DFT results

Within PBEsol, rock-salt scandium monosulfide in #225 is found to have a unit-cell parameter a of 5.143 Å, a ρ$_{calc}$ of 3.760 g/cm^3, an average nearest-neighbor distance of 2.572 Å and a smallest interatomic separation of 2.572 Å. Experiment gives it a = 5.172 Å (300 K, powder X-ray diffraction) and a density of 3.59 g/cm³ (pycnometry). hexagonal cupric sulfide was studied in PBEsol, where its unit-cell parameter a equals 3.743 Å and its lattice constant c equals 16.19 Å. In experiments on it, a = 3.794, c = 16.351 Å (covellite). An Al-on-Ni substitution in rammelsbergite (nickel diarsenide) (with 12.5% aluminum) was studied in PBEsol, where its unit-cell parameter a equals 4.766 Å, its cell parameter along the b axis equals 5.820 Å, its lattice constant c equals 3.572 Å, its mean distance between the dopant and its 6 nearest neighbours equals 2.514 Å and its volumetric strain based on volume per atom equals 2.837 %. P substituting for S in MoSSe in P-6m2 (1 in 8) was studied in PBE+D3(BJ), where its unit-cell parameter a equals 3.223 Å, its lattice constant c equals 12.14 Å, its mean distance between the dopant and its 3 nearest neighbours equals 2.427 Å and its volumetric strain based on volume per atom equals -1.209 %. Within r2SCAN, Ga2Al3As5 in Cm is found to have a unit-cell parameter a of 6.950 Å, a cell parameter along the b axis of 4.013 Å, a lattice constant c of 16.53 Å, a ρ$_{calc}$ of 4.328 g/cm^3, an average nearest-neighbor distance of 2.455 Å and a β (conventional cell) of 98.06 degrees. Ag3Zn3Ga2 in Amm2 was studied in PBEsol, where its unit-cell parameter a equals 4.642 Å, its cell parameter along the b axis equals 5.665 Å and its lattice constant c equals 9.478 Å. Within PBEsol, SnGeO$_{4}$ in #113 is found to have a unit-cell parameter a of 4.597 Å, a lattice constant c of 6.110 Å, a ρ$_{calc}$ of 6.568 g/cm^3, an average nearest-neighbor distance of 1.930 Å and a smallest interatomic separation of 1.907 Å. hexagonal cadmium(II) sulfide was studied in PBE, where its unit-cell parameter a equals 4.194 Å and its lattice constant c equals 6.825 Å. Experiment gives it a = 5.83 Å. Within PBEsol, hexagonal close-packed zirconium is found to have a unit-cell parameter a of 3.183 Å, a lattice constant c of 5.117 Å, a ρ$_{calc}$ of 6.747 g/cm^3, an average nearest-neighbor distance of 3.150 Å and a smallest interatomic separation of 3.150 Å. Experiment gives it a = 3.232, c = 5.147 Å and a density of 6.5 g/cm³ (α, hcp, 298 K). Y$_{2}$GaAlN$_{4}$ in #8 was studied in PBEsol, where its unit-cell parameter a equals 12.44 Å, its cell parameter along the b axis equals 3.490 Å, its lattice constant c equals 6.052 Å, its ρ$_{calc}$ equals 4.780 g/cm^3, its average nearest-neighbor distance equals 1.989 Å and its β (conventional cell) equals 119.1 degrees. HfSnO$_{4}$ in #51 was studied in r2SCAN, where its unit-cell parameter a equals 3.997 Å, its cell parameter along the b axis equals 6.457 Å and its lattice constant c equals 9.448 Å. Within PBE, SiC (silicon carbide) in #119 (biaxially strained by +1% in the (001) plane) is found to have a unit-cell parameter a of 3.133 Å and a lattice constant c of 4.345 Å.